Computed values

Bi₂ScFeO₆ (bismuth scandium iron oxide) (No. 146), (11-20) biaxial strain, ε∥ = +3%, ε⊥ = 0 | GGA-PBEsol | net magnetization 0.50 μ_B/atom
O3-type NaVS₂ | LDA | net magnetization 0.50 μ_B/atom
Co-Bi compound CoBi (No. 194) | AM05 (remark: without LO-TO splitting) | highest-frequency Γ mode without LO–TO splitting 239 cm^-1
Bi₂Sb (bismuth antimonide) (No. 12) | GGA-PBEsol | V/N 32.9 Å³/atom
MgPbSSe (No. 160) | GGA-PBE | lowest q = 0 optical phonon frequency ν_opt (minus sign if imaginary) 67.03 cm^-1
HfGeO4 (I-4m2), on the lattice of HfTiO4 | GGA-PBE | ⟨dNN⟩ 1.959 angstrom | average Ge-site bond length (6 nearest neighbors) 1.963 angstrom
MoTiTe4 (P4/mmm), -0.75% biaxial strain in the (001) plane | GGA-PBEsol | V/N 24.8 Å³/atom
ordered Hf₀.₅Zr₀.₂₅Ti₀.₂₅N (No. 10), under biaxial strain of +1% in the (001) plane | GGA-PBEsol | lattice parameter a 5.507 angstrom | cell parameter along the b axis 3.189 angstrom | unit-cell parameter c 5.421 angstrom | calculated density 10.24 g/cm³ | ⟨dNN⟩ 2.228 angstrom | d_min(Hf–first shell) 2.221 angstrom
copper(I) chromite (No. 12) | LAK | maximum site-projected spin moment 2.823 μB [measured: CuCrO2 (R-3m): ordered moment = 2.8 μB (for Cr, give or take 0.2, the largest moment of an elliptical helix, at 5 K, by neutron diffraction, on a single crystal)]
TaNb2N3 (C2/m) | r²SCAN | lattice parameter a 13.73 angstrom | cell parameter along the b axis 3.094 angstrom | unit-cell parameter c 6.223 angstrom | calculated density 10.47 g/cm³ | ⟨dNN⟩ 2.155 angstrom | conventional unit cell angle β 101.1 °
Co-Cu compound Co₃Cu (No. 164) | MEAM (force field) | lowest q = 0 optical phonon frequency ν_opt (minus sign if imaginary) 48.71 cm^-1
Sr₂TiSnO₆ (strontium titanium tin oxide) (No. 87), P = 6 GPa | HSE | calculated band gap 5.05 eV
Cd3Zn3S5Se (Cm) | GGA-PBE | hole conductivity effective mass (directional harmonic mean) 0.352 m₀
ilmenite-type lithium metaniobate (No. 148), under biaxial strain of +1.2% in the (0001) plane | GGA-PBEsol | out-of-plane strain normal to (0001) -0.351 %
NaBiO2 (P4mm) | GGA-PBE (remark: doubtful) | unit-cell parameter c 3.933 angstrom
BAlNSb (No. 26) | GGA-PBEsol | DOS near EF (about ±0.2 eV) 0.118 states/eV per atom
Al₃PAs₂ (No. 119) | GGA-PBE | transverse wave speed cT in a polycrystalline solid 3.628 km s⁻¹ | Debye temperature (elastic) 424.4 K
B1 lead monotelluride | r2SCAN+rVV10 | calculated direct band gap 1.021 eV [measured: smallest direct gap = 0.32 eV (rocksalt, 300 K)]
Mn-Fe-Pt-Ni compound Mn₂FePtNi₁₂ (No. 47), (010) biaxial strain, ε∥ = +2%, ε⊥ = 0 | GGA-PBEsol | net magnetization 1.08 μ_B/atom
ordered Ga₀.₇₅Al₀.₂₅P (No. 160) | revTPSS | hole conductivity effective mass (directional harmonic mean) 0.280 m₀
RbSrInP2 (P-4m2) | PET-MAD-S 1.6 (machine-learned potential) | lowest q = 0 optical phonon frequency ν_opt (minus sign if imaginary) 39.96 cm^-1
ordered Hf₀.₂₅Zr₀.₂₅Ti₀.₅Si (No. 6) | GGA-PBEsol | lattice parameter a 5.121 angstrom | cell parameter along the b axis 3.694 angstrom | unit-cell parameter c 6.668 angstrom | calculated density 6.291 g/cm³ | ⟨dNN⟩ 2.519 angstrom | conventional unit cell angle β 90.12 °
MgZnO2 (P3m1), at 16 GPa | GGA-PBEsol | lowest q = 0 optical phonon frequency ν_opt (minus sign if imaginary) 200.3 cm^-1 | direction-averaged optical dielectric constant 3.758
In₂SiGeO₇ (No. 8), uniaxially strained by -1.6% along [001] | GGA-PBE | calculated band gap 2.48 eV
hcp aluminium | r²SCAN | V/N 15.9 Å³/atom [measured: Al (Fm-3m): volume = 16.60 Å³/atom (diffraction)]
MgIn3 (P4/mmm), started as Cmmm | SevenNet-l3i5 (machine-learned potential) | enthalpy of formation -0.04 eV per atom
LiH2N (P42/ncm) | PBE+D3(BJ) | calculated density 1.369 g/cm³ | ⟨dNN⟩ 1.291 angstrom | lattice parameter a 3.564 angstrom | unit-cell parameter c 8.769 angstrom | shortest interatomic distance involving Li 2.069 angstrom [measured: LiH2N (phase not stated): density = 1.178 g/cm³ (tetragonal)]
bismuth antimonide (No. 160) | MACE-MPA-0 (machine-learned potential) | G_VRH 12.38 GPa | isotropic Young's modulus in the Voigt–Reuss–Hill (VRH) scheme 33.00 GPa | structural energy difference relative to the P21/m form -14.97 meV/atom
In₂AlN₃ (indium aluminum nitride) (No. 36) | HSE06@PBE | calculated direct band gap 1.448 eV
GaSc2H9 (P-3m1) | revPBE (remark: doubtful: it includes the strain energy of another functional's geometry) | enthalpy of formation 0.05 eV per atom
PdReS₄ (palladium rhenium sulfide) (No. 10) | rev-vdW-DF2 | calculated density 6.593 g/cm³ | ⟨dNN⟩ 2.384 angstrom | lattice parameter a 5.111 angstrom | cell parameter along the b axis 3.286 angstrom | unit-cell parameter c 6.322 angstrom | conventional unit cell angle β 93.47 °
PdPt₃Ge₂Si₂ (No. 6) | GGA-PBEsol | V/N 15.5 Å³/atom